| Formula | Space group | Method | Remark | Theoretical electronic band gap [eV] | experimental value |
|---|---|---|---|---|---|
| chalcopyrite ZnGeSb2 | - | evGW0 | - | 0.8 | - |
| CoAs2O6 | P-31m | r²SCAN+U | - | 3.2 | - |
| NbAgRb2S4 | Fddd | HSE06 | - | 3.1 | - |
| Sr2DyMoO6 | P21/c | HSE06 | 4f levels left out | 1.2 | - |
| Nb15SnBa24O64 | R3m | HSE06 | - | 0.0 | - |
| Mn2Nd2BaO7 | I4/mmm | r²SCAN | 4f levels left out | 0.0 | - |
| CoAsS | P213 | HSE06 | - | 1.8 | CoAsS (cobaltite, Pca21): band gap = 0.5 eV |
| Ga2SiTe | I-42d | optB86b-vdW | - | 0.8 | - |
| Nb8CoCa7F48 | P-1 | HSE06 | - | 2.3 | - |
| Mo15TaY16O48 | P-1 | HSE06 | - | 1.2 | - |
| C40 tungsten disilicide | - | r²SCAN+rVV10 | - | 0.1 | WSi2 (hexagonal, P6222): band gap = 0.4 eV (film, resistivity vs temperature) |
| YPSe4 | P-1 | HSE06 | - | 1.8 | - |
| NiPbF6 | R-3 | HSE06 | - | 3.4 | - |
| ordered CdTe0.2Se0.8 | R3m | r²SCAN | - | 0.5 | CdTe0.2Se0.8 (alloy, P63mc): band gap = 1.56 eV (film, optical absorption) |
| Be2Ge2AsP3 | C2 | G0W0 with spin-orbit coupling | - | 1.7 | - |
| Y3HoO6 | Ia-3 | HSE06 | 4f levels left out | 5.6 | - |